1. CuAgSiSe3 (P21): HSE ω_max(Γ) of the simulation cell 452.8 cm⁻¹, excess enthalpy over a mechanical mixture of Cmc21 Cu2SiSe3 and Cmc21 Ag2SiSe3 3.292 meV/atom
2. N3Cl (Cmc21): DFT-LDA (remark: without LO-TO splitting) highest phonon wavenumber at q = 0 (without LO–TO splitting) 2194 cm⁻¹
3. cubic AuPtY2 (Fm-3m): DFT-LDA computed band-gap energy 0.0 eV
4. cubic YLa3O (Pm-3m): r²SCAN enthalpy of formation -1.2 eV/atom
5. monoclinic PtSi3C3Sn (Pm): r²SCAN atomic volume 14 Å³ per atom
6. orthorhombic SnPbMg2Te4 (Pmm2): GGA-PBEsol enthalpy of formation -0.6 eV/atom
7. RbK2TaSe4 (I-42m): GGA-PBEsol enthalpy of formation -1.0 eV/atom
8. orthorhombic ZnHg2SSe2 (Imm2): GGA-PBEsol lowest zone-centre optic mode frequency (negative when imaginary) 22.91 cm⁻¹
9. ZrSiC2 (P3m1): QSGW computed Eg^dir 1.386 eV
10. orthorhombic In5As2PSO2 (Pmm2): BLYP (remark: doubtful: it includes the strain energy of another functional's geometry) excess enthalpy over a mechanical mixture of Pmm2 In5As3SO2 and Pmm2 In5P3SO2 1.637 meV/atom
11. orthorhombic Ir2GeSb (Pmc2_1): HSE computed band-gap energy 0.0 eV
12. orthorhombic Rb2GeAs2 (Ibam): GGA-PBEsol K0 20 GPa
13. monoclinic WMo2Nb3B6 (C2): rev-vdW-DF2 D(E) averaged from about 0.4 eV below to about 0.4 eV above EF 0.368 states/eV per atom
14. tetragonal MgCuCaSi2 (I-4m2), fixed CaAgMgSi2 cell: GGA-PBEsol (remark: without LO-TO splitting) highest phonon wavenumber at q = 0 (without LO–TO splitting) 396 cm⁻¹
15. tetragonal NaCsO (P4/nmm): TM (remark: doubtful: it relaxed to a cell whose proportions differ from the given one's by over 8%) electron effective mass m* 0.34 m₀
16. tetragonal AlHg2LiSe4 (I-4), under biaxial strain of +2% in the (110) plane: HSE computed Eg^dir 1.657 eV
17. tetragonal In2CuAuS4 (I-4): BEEF-vdW lowest zone-centre optic mode frequency (negative when imaginary) -25.76 cm⁻¹
18. SrPt3Al2 (P6/mmm): DFT-LDA atomic volume 18 Å³ per atom [observed: volume 18.02 Å³/atom (293 K, diffraction)]
19. monoclinic VCsOBr2Cl2 (C2): GGA-PBEsol K0 8 GPa
20. hexagonal RuZn3 (P6_3/mmc): MACE-MPA-0 (machine-learned potential) (remark: without LO-TO splitting) highest phonon wavenumber at q = 0 (without LO–TO splitting) 206 cm⁻¹
21. tetragonal Ba2SeH2 (I4/mmm): r²SCAN atomic volume 24 Å³ per atom
22. TiAl2 (Cmmm), -1% biaxial strain in the (100) plane: r²SCAN lowest zone-centre optic mode frequency (negative when imaginary) 224.8 cm⁻¹
23. cubic PdAuTi6 (Pm-3): PET-OMAD-S (machine-learned potential) G_Hill 64.73 GPa, E_VRH 167.2 GPa, elastic constant C11 224.6 GPa, elastic constant C12 88.65 GPa, elastic constant C44 62.64 GPa, polycrystalline Poisson's ratio ν (Hill average) 0.292
24. NiAs-type BaO (P63/mmc): GW (G0W0@HSE06) computed Eg^dir 4.177 eV [observed: BaO (NaCl type, Fm-3m): smallest direct gap 3.98 eV (single crystal, 2 K, direct gap at X point)]